First-principles data

hafnium dioxide [P4_2/nmc, No. 137] was studied in PET-MAD-S 1.6 (machine-learned potential), where its volume equals 11.1 A^3/atom. In experiments on HfO2 (P21/c), the volume is 11.53 Å³/atom (diffraction).
Within PBEsol, PdZnAl4 [R-3m] is found to have a volume of 17.1 A^3/atom.
Within PBE, Sn7Si [P-43m] is found to have a volume of 34.4 A^3/atom.
nickel [Fm-3m, No. 225] was studied in PBE, where its volume equals 10.9 A^3/atom. Experimentally, it has a volume of 10.94 Å³/atom (diffraction).
AlGa2N3 [P3m1, No. 156] was studied in PBE, where its volume equals 11.4 A^3/atom.
sphalerite zinc(II) selenide was studied in PET-MAD-S 1.6 (machine-learned potential), where its volume equals 22.7 A^3/atom. Experimentally, it has a volume of 22.55 Å³/atom (diffraction).
Within LDA, ordered GaSe0.5S0.5 [P3m1, No. 156] is found to have a volume of 22.1 A^3/atom.
Within LDA, ordered CdS0.25Se0.25Te0.5 [Pmm2, No. 25] is found to have a volume of 29.6 A^3/atom.
TiCoNi2Al2 [Amm2] was studied in r²SCAN, where its volume equals 12.3 A^3/atom.
Ti3GaBe2 [P-3m1, No. 164] was studied in r²SCAN, where its volume equals 13.7 A^3/atom.
Within PBE, ordered ZnTe0.75Se0.25 [P-43m, No. 215] is found to have a volume of 28.0 A^3/atom.
Within PBEsol, ordered InAl0.5Ga0.5O3 [R3, No. 146] is found to have a volume of 10.6 A^3/atom.
ordered Si0.5Sn0.25Ge0.25 [P2_1/m, No. 11] was studied in PBE, where its volume equals 25.0 A^3/atom.
rhombohedral copper scandium oxide was studied in PBEsol, where its volume equals 12.5 A^3/atom. In experiments on CuScO2 (R-3m), the volume is 12.75 Å³/atom (diffraction).
Within rigid-ion Morse (force field), dilithium metasilicate [Cmc2_1, No. 36] is found to have a volume of 10.0 A^3/atom. As measured, it has a volume of 9.84 Å³/atom (diffraction).
Within PBEsol, Nb3C2N [P6_322, No. 182] is found to have a volume of 10.8 A^3/atom.
Within PBEsol, TiHf2CN2 [I4mm, No. 107] is found to have a volume of 11.0 A^3/atom.
Al3Cu2Ni [P-3m1, No. 164] was studied in PET-OMat-S (machine-learned potential), where its volume equals 12.7 A^3/atom.
Zr4CAs4 [I4/mmm] was studied in PET-OMAD-S (machine-learned potential), where its volume equals 25.7 A^3/atom.
ordered Ba0.5Sr0.5HfO3 [Cmmm, No. 65] was studied in PBE, where its volume equals 14.4 A^3/atom.
Within PBE, AuCu3-type In3Y [Pm-3m, No. 221] is found to have a volume of 25.2 A^3/atom. Experiment gives it a volume of 24.33 Å³/atom (diffraction).
silver indium ditelluride [Fdd2, No. 43] was studied in PET-OMat-S (machine-learned potential), where its volume equals 35.1 A^3/atom. Experimentally, AgInTe2 (I-42d) has a volume of 33.02 Å³/atom (diffraction).
Within r²SCAN, cubic ruthenium diselenide is found to have a volume of 17.7 A^3/atom. Measurements on RuSe2 (Pa-3) find a volume of 17.41 Å³/atom (diffraction).
diamond (carbon) was studied in GFN1-xTB (tight binding), where its volume equals 5.6 A^3/atom. When it is measured, the volume is 5.67 Å³/atom (293 K, diffraction).